DFT results

According to DFT-r2SCAN, Tl4MnSnF12 (R-3m) has a net spin moment of 0.17 μB per atom.

At the HISS level, Dy3Zn3Si2Ge (P-62m) shows a net spin moment of 1.77 μB per atom.

According to AM05+SOC, Fe7Ga (I4/mmm) has a net spin moment of 1.95 μB per atom.

According to DFT (LDA), KMnAs (P4/nmm) (external pressure of 4.5 GPa) has a net spin moment of 0.46 μB per atom.

At the HSEsol level, MnNi3Pd (I4mm) shows a net spin moment of 1.31 μB per atom.

At the DFT (LDA) level, TiMo2Co (Imm2) (90° spiral spin structure) shows a net spin moment of 0.00 μB per atom.

According to r²SCAN+rVV10, CaRuPb2O6 (R-3) (uniaxially strained by +1.5% along [1-100]) has a net spin moment of 0.20 μB per atom.

At the PBEsol+SOC level, RbLi2CrO4 (I-42m) (FM spin arrangement) shows a net spin moment of 0.12 μB per atom.

At the DFT (LDA) level, FeRh2S4 (P-1) (on the lattice of FeRh2Se4) shows a net spin moment of 0.00 μB per atom.

According to rev-vdW-DF2, HfVPt2Se8 (P2/m) (spins ferromagnetic) has a net spin moment of 0.09 μB per atom.

Experiment gives VMnFeGa (alloy, disordered L2_1-type Heusler, Fe/Mn mixed 50:50, Fm-3m) a saturation moment per atom of 0.23 μB (5 K, isothermal magnetization). According to rVV10, VMnFeGa (F-43m) has a net spin moment of 0.23 μB per atom.

At the DFT-PBEsol level, MnB4 (Pnnm) (+3% biaxial strain in (100), no Poisson relaxation) shows a net spin moment of 0.12 μB per atom.

According to PBEsol+SOC, MgV2P2O10 (C2/m) has a net spin moment of 0.13 μB per atom.

At the HSE03 level, TaCo7 (Fm-3m) shows a net spin moment of 1.46 μB per atom.

At the HLE16 level, Mn2GeBr6 (P-31m) (ordering with P-31m symmetry, 67% of pairs unlike) shows a net spin moment of 1.11 μB per atom.

At the PBEsol+SOC level, ScCr2AlO6 (R3) (uniaxially strained by +0.8% along [0001]) shows a net spin moment of 0.60 μB per atom.